DFT results

PET-MAD-S 1.6 (machine-learned potential) gives trigonal GaBNSb (P3m1) a volume per atom of 15.2 A^3/atom. HSE06@PBE gives the (010) surface plane of monoclinic ordered Ga$_{0.5}$Al$_{0.5}$As (Cm) (film thickness 4.0 Å) a theoretical min. direct gap of 2.610 eV. DFT-PBE predicts that a freestanding sheet of CdI2-type germanium(II) iodide (1 monolayer) has a VBM depth below vacuum of 5.83 eV. DFT-r2SCAN gives Si2CGe (Pmm2) a N(E) within ~0.4 eV of E$_{F}$ of 0.074 states/eV per atom. rev-vdW-DF2 gives FeSe (P4/nmm) (remark: doubtful) a N(E) within ~0.2 eV of E$_{F}$ of 0.752 states/eV per atom and an average electron speed at the Fermi level of 2.485 10⁵ m/s. DFT-PBE gives the (010) surface of Cd5S3Se2 (Cm) (8.5 Å film) a VBM depth below vacuum of 5.89 eV. DFT-PBE gives the (001) surface plane of Ruddlesden-Popper barium orthoplumbate (film thickness 6.7 Å) a VBM depth below vacuum of 3.74 eV. rev-vdW-DF2 predicts that a sheet of SnGeSSe (Pmc21) (2 layers) (remark: doubtful) has a VBM depth below vacuum of 5.04 eV. DFT-PBE predicts that D03 Fe$_{3}$Co (Fm-3m) has a density of 8.167 g/cm³, an avg. NN distance r$_{NN}$ of 2.464 angstrom, an a of 5.690 angstrom, an average distance from Fe to its 8 nearest neighbors of 2.464 angstrom and an average distance from Co to its 8 nearest neighbors of 2.464 angstrom. DFT-PBEsol gives the (100) surface plane of tetragonal TaGa$_{3}$ (I4/mmm) (film thickness 3.8 Å) a N(E) within ~0.2 eV of E$_{F}$ of 0.906 states/eV per atom. DFT (LDA) predicts that a freestanding sheet of monoclinic WMo$_{2}$S$_{6}$ (Cm) (1 monolayer) has a m$_{e}$* of 0.43 m_0. DFT-PBEsol gives cubic Te$_{3}$Se$_{5}$ (Pm-3m) a ΔE$_{f}$ of 0.07 eV/atom. PBE0 predicts that cubic SrSnO3 (Pm-3m) has a theoretical band-gap energy of 3.40 eV. Experiment gives SrSnO3 (perovskite, Pnma) an optical gap of 4.06 eV. DFT-PBEsol predicts that Mg2CdZnO4 (P3m1) has a theoretical band-gap energy of 0.95 eV. DFT-r2SCAN gives trigonal CSi$_{3}$ (P3m1) a volume per atom of 14.8 A^3/atom. r2SCAN+D3(BJ) predicts that a sheet of YZrCl2 (R3m) (1 layer) has a cleavage energy of 0.27 J/m^2. DFT-PBE predicts that a slab model of the (10-10) surface of aluminium nitride (thickness of about 8 Å, with substitution of the outermost Al by Sc) has an electron affinity (EA) of 1.97 eV. SCAN gives a sheet of WSSe (R3m) (2 layers) a theoretical band-gap energy of 1.18 eV. Measurements on WSSe (R3m) find an optical gap of 1.84 eV (film, 1 layer, photoluminescence band centre). DFT-PBEsol gives a neutral silver vacancy in tetragonal silver indium diselenide (P4/nmm) (32 atoms/cell) an average outward breathing displacement of the defect's nearest neighbours of 0.123 angstrom and a displacement d$_{max}$ of the most displaced host atom of 0.191 angstrom. DFT-PBE gives aluminum incorporated on the germanium sublattice in hexagonal Ge$_{3}$Hf$_{3}$N$_{8}$ (P-6) (on 1 of 6 sublattice sites) (remark: doubtful) a total spin magnetic moment of the cell of 0.975 μ_B. PET-MAD-S 1.6 (machine-learned potential) predicts that the neutral carbon self-interstitial in rhombohedral Ga$_{4}$C$_{3}$ (R-3m) (28-atom simulation cell, Ga-rich chemical potentials) has a formation energy E$_{f}$ of 2.62 eV. DFT-PBEsol predicts that the (110) surface of RuNiCu3 (I4mm) (3.6 Å film) has a work function Φ of 4.85 eV. HSE06@PBE gives a freestanding sheet of monoclinic WMoS$_{2}$Se$_{2}$ (Pm) (1 monolayer) (remark: doubtful) a VBM depth below vacuum of 6.03 eV. DFT-r2SCAN gives K2BiAsSnS6 (P3) a hole conductivity effective mass (directional harmonic mean) of 0.854 m_0. DFT-PBEsol gives the (11-20) surface plane of rhombohedral ScInO$_{3}$ (R3c) (film thickness 5.4 Å) a theoretical min. direct gap of 2.065 eV. MS2 predicts that a freestanding sheet of monoclinic HfSeS (Cm) (number of layers: 2) has a VBM depth below vacuum of 6.16 eV. DFT-PBE predicts that cubic ordered Ta$_{0.5}$Nb$_{0.5}$ (Pm-3m) has a polycrystalline transverse sound velocity of 1.998 km s⁻¹ and a Debye temperature from elastic wave velocities of 255.2 K. As measured, Ta0.5Nb0.5 (alloy, Im-3m) has a Debye temperature of 260 K (calorimetric, low-temperature specific heat). DFT-PBE predicts that Sb substituting for Ta in a sheet of TaWSe4 (25% Sb) (remark: doubtful: the average over energy may be far from the value at the Fermi level itself, and can even change the other way) has a N(E) within ~0.4 eV of E$_{F}$ of 0.296 states/eV per atom. DFT (LDA) gives CsPbBrCl$_{2}$ perovskite (P4/mmm) a density of 4.596 g/cm³, an avg. NN distance r$_{NN}$ of 3.021 angstrom, an a of 5.528 angstrom, a unit cell dimension c of 5.803 angstrom, an average distance from Br to its 2 nearest neighbors of 2.902 angstrom and an average distance from Cl to its 2 nearest neighbors of 2.764 angstrom. PET-OMAD-S (machine-learned potential) gives Pd2Au3Ag (C2/m) a volume per atom of 16.0 A^3/atom. DFT-PBEsol predicts that a neutral Sn interstitial in Cu2ZnSnS4 (I-4) (32-atom cell, from the pure elements) has a formation energy E$_{f}$ of 2.35 eV. optB88-vdW gives Pb substituting for Al (next to 2 N) in In2Al2N3P (Pmm2) (1 in 8) a N(E) within ~0.4 eV of E$_{F}$ of 0.155 states/eV per atom.